1. CsTlTiF₆ (space group #149): HSE06+BSE electron–hole binding energy of the lowest direct excitonic state 2.441 eV, lowest dipole-allowed exciton energy 2.990 eV, n at 589 nm including e–h interaction 1.738
2. GeS₂ (germanium disulfide) (space group #92): HSE06+BSE electron–hole binding energy of the lowest direct excitonic state 0.444 eV, n at 589 nm including e–h interaction 2.628; vs measured: GeS2 (amorphous): refractive index 2.2 (at 589 nm)
3. α-cristobalite silica (space group #92), +2% biaxial strain in the (100) plane, other dimensions held: HSE06+BSE electron–hole binding energy of the lowest direct excitonic state 1.365 eV, n at 589 nm including e–h interaction 1.529; vs measured: unstrained SiO2 (cristobalite, P41212): refractive index 1.49 (at 589 nm, single listed index); unstrained SiO2 (α-quartz, P3121): exciton binding energy 0.6 eV (single crystal, approximate, absorption edge minus first exciton peak)
4. Cs2SiGeH6 (space group Pm): HSE06+BSE electron–hole binding energy of the lowest direct excitonic state 0.700 eV, lowest dipole-allowed exciton energy 2.478 eV
5. Na₂BaSnCl₆ (space group #146): HSE06+BSE electron–hole binding energy of the lowest direct excitonic state 0.913 eV, lowest dipole-allowed exciton energy 3.858 eV, n at 589 nm including e–h interaction 2.018
6. FrLi₃S₂ (space group #164), -1% biaxial strain in the (10-10) plane: HSE06+BSE electron–hole binding energy of the lowest direct excitonic state 0.918 eV, n at 589 nm including e–h interaction 2.111
7. Mg₂ScTaO₆ (space group #146): HSE06+BSE electron–hole binding energy of the lowest direct excitonic state 1.070 eV, lowest dipole-allowed exciton energy 5.163 eV, n at 589 nm including e–h interaction 2.120
8. MgY₂F₈ (space group #12): HSE06+BSE electron–hole binding energy of the lowest direct excitonic state 2.240 eV, lowest dipole-allowed exciton energy 7.673 eV, n at 589 nm including e–h interaction 1.582
9. LuSbO₃ (space group #160): HSE06+BSE (remark: doubtful) electron–hole binding energy of the lowest direct excitonic state 0.513 eV, lowest dipole-allowed exciton energy 4.406 eV, n at 589 nm including e–h interaction 2.143
10. ScInPbBr6 (space group P312): HSE06+BSE electron–hole binding energy of the lowest direct excitonic state 0.680 eV, lowest dipole-allowed exciton energy 3.083 eV, n at 589 nm including e–h interaction 2.365
11. Mg2Si3GeO10 (space group P-1): HSE06+BSE electron–hole binding energy of the lowest direct excitonic state 0.962 eV, n at 589 nm including e–h interaction 1.793
12. CaHfO₃ (calcium hafnate) (space group #63): G0W0+BSE electron–hole binding energy of the lowest direct excitonic state 0.454 eV, n at 589 nm including e–h interaction 2.069
13. wolframite-type magnesium tungstate, -1% biaxial strain in the (001) plane: HSE06+BSE electron–hole binding energy of the lowest direct excitonic state 1.100 eV, lowest dipole-allowed exciton energy 4.134 eV, n at 589 nm including e–h interaction 2.199; vs measured: unstrained MgWO4 (P2/c): refractive index 2.2027 (at 633 nm, greatest principal value, prism coupler)
14. Ba₂CN₂BrI (space group #8), at 6 GPa: HSE06+BSE electron–hole binding energy of the lowest direct excitonic state 1.052 eV, lowest dipole-allowed exciton energy 4.354 eV, n at 589 nm including e–h interaction 2.149
15. Ca₂PbCl₆ (space group #12): HSE06+BSE electron–hole binding energy of the lowest direct excitonic state 0.717 eV, lowest dipole-allowed exciton energy 4.153 eV, n at 589 nm including e–h interaction 2.072
16. BaO₃ (space group #41): HSE06+BSE electron–hole binding energy of the lowest direct excitonic state 2.259 eV